DFT results

1. Ir<sub>8</sub>Rh<sub>2</sub>Co in C2/m, No. 12: MACE-MPA-0 (machine-learned potential) formation enthalpy 0.00 eV per atom
2. As<sub>2</sub>Te<sub>5</sub> in C2/m, No. 12, neutral tellurium vacancy (2-fold site), As-rich environment, 35 atoms per supercell: HSE06+D3(BJ) (remark: doubtful: it includes the strain energy of another functional's geometry) E<sub>form</sub> 1.33 eV
3. Ag<sub>6</sub>InSb in P4/mmm, No. 123: r²SCAN lattice parameter a 4.175 Å, lattice constant c 8.656 Å
4. NaCd<sub>4</sub>P<sub>3</sub> in R-3m, No. 166, (11-20) facet, slab thickness = 6.5 Å: PBEsol (remark: doubtful) vacuum work function 4.69 eV
5. double perovskite NaLa<sub>2</sub>RuO<sub>6</sub>: GAM (remark: not the ground state) maximum spin magnetic moment on a single atom 2.034 μ_B; vs experimental value: ordered moment = 1.87 μB (monoclinic double perovskite, for Ru, 4 K, neutron powder diffraction)
6. HgZn3S3Te in P3m1, (11-20) surface, 4.0 Å film: r²SCAN computed lowest direct bandgap 2.701 eV
7. Cd7HgS6Te2 in P3m1, neutral Cd interstitial, 48-atom cell, from the pure elements: HSE06 (remark: doubtful: it includes the strain energy of another functional's geometry) E<sub>form</sub> 1.99 eV
8. Ir<sub>2</sub>CoZn in I-4m2, No. 119: PBEsol+DMFT max. long-lived d moment (PM state) 0.305 μ_B, instantaneous d-shell moment (maximum over sites) 1.497 μ_B, QP mass enhancement 1.313
9. ZrNi<sub>6</sub>Ge<sub>6</sub> in P-31m, No. 162, neutral germanium vacancy (site 2 of 3), 39-atom supercell, elemental reference states: PET-OMat-S (machine-learned potential) E<sub>form</sub> 1.12 eV
10. Fe4Co4PtNi in Amm2, (010) surface, 3.6 Å film: BLYP mean density of states in a window of roughly ±0.2 eV centred on E<sub>F</sub> 1.341 states/eV per atom, degree of spin polarisation around E<sub>F</sub> -71.82 %, maximum spin magnetic moment on a single atom 2.933 μ_B
11. γ-MnO<sub>2</sub> in C2/m, No. 12, (001) facet, slab thickness = 15.0 Å: r2SCAN+rVV10 (remark: not the ground state) ionization potential (IP) 7.35 eV
12. RhPd<sub>3</sub>Te<sub>6</sub> in R3, No. 146, neutral hydrogen interstitial, 30-atom supercell, elemental reference states: PBEsol E<sub>form</sub> 0.32 eV